First-principles data

crystal & symmetry & case & functional & remark & result & measured \\
\hline
monoclinic Ga$_{4}$TeSe$_{2}$S & Pm & - & LDA & - & electron band mass 0.16 m_0 & - \\
rh-In$_{2}$O$_{3}$ & - & In-site Au, 1/12 substitution & LDA & doubtful: it includes the strain energy of another functional's geometry & ΔE$_{sub}$ 5.53 eV & - \\
rhombohedral Cd$_{2}$STe(11$\bar{2}$0) slab & R3m & 6.5 Å thick film & PBEsol & - & conduction band minimum below the vacuum level 3.98 eV & - \\
monoclinic La$_{4}$GaSb & C2/c & neutral Ga vacancy, 24-atom supercell & r²SCAN & - & density of states N(E) averaged over approximately E$_{F}$ ± 0.4 eV 1.097 states/eV per atom & - \\
rhombohedral Nb$_{4}$MoSSe$_{9}$ & R3m & Se-site Sb (site 8 of 9), 3.7% Sb substitution & r2SCAN+D3(BJ) & - & density of states N(E) averaged over approximately E$_{F}$ ± 0.4 eV 0.405 states/eV per atom; spin polarization near the Fermi level -22.45 %; maximum site-projected spin moment 0.611 μB & - \\
CsCl-type RhIn & Pm-3m & Ru substituting for In, 1 in 16 & PBEsol & - & lattice constant a 3.181 Å; average nearest-neighbor distance at the 8-coordinate dopant site 2.748 Å; ΔV/V (per-atom volumes) -0.781 % & - \\
LaAg9Zn3 & P-1 & Pb substituting for Ag (10-fold site), 1 in 18 & r2SCAN+SOC & doubtful: it includes the strain energy of another functional's geometry & ΔE$_{sub}$ 0.47 eV & - \\
CdV2O6 & Amm2 & - & PBEsol & - & cell volume per atom 17.1 Å³ per atom & CdV2O6 (C2/m): volume 12.01 Å³/atom (diffraction) \\
RhTeBr & P3m1 & sheet, 2 layers & r2SCAN+D3(BJ) & doubtful & conduction band minimum below the vacuum level 3.96 eV & - \\
CaSnO3 & R-3 & Ga substituting for Sn, 25% Ga & rev-vdW-DF2 & - & net spin magnetization integrated over the cell 0.997 μB; maximum site-projected spin moment 0.147 μB & - \\
MgScAu4Al2 & R-3m & neutral Au vacancy (next to 4 Al, 6 Au, 3 Mg and 1 Sc), 32-atom cell & r²SCAN & - & mean radial displacement of the defect's first coordination shell (positive outward) -0.056 Å; maximum atomic displacement in the host lattice 0.186 Å & - \\
Mg2MoWN4 & C2/m & - & LDA & doubtful: it includes the strain energy of another functional's geometry & formation energy referenced to the P63/mmc phases of MgMoN$_{2}$ and MgWN$_{2}$ -3.410 meV per atom & - \\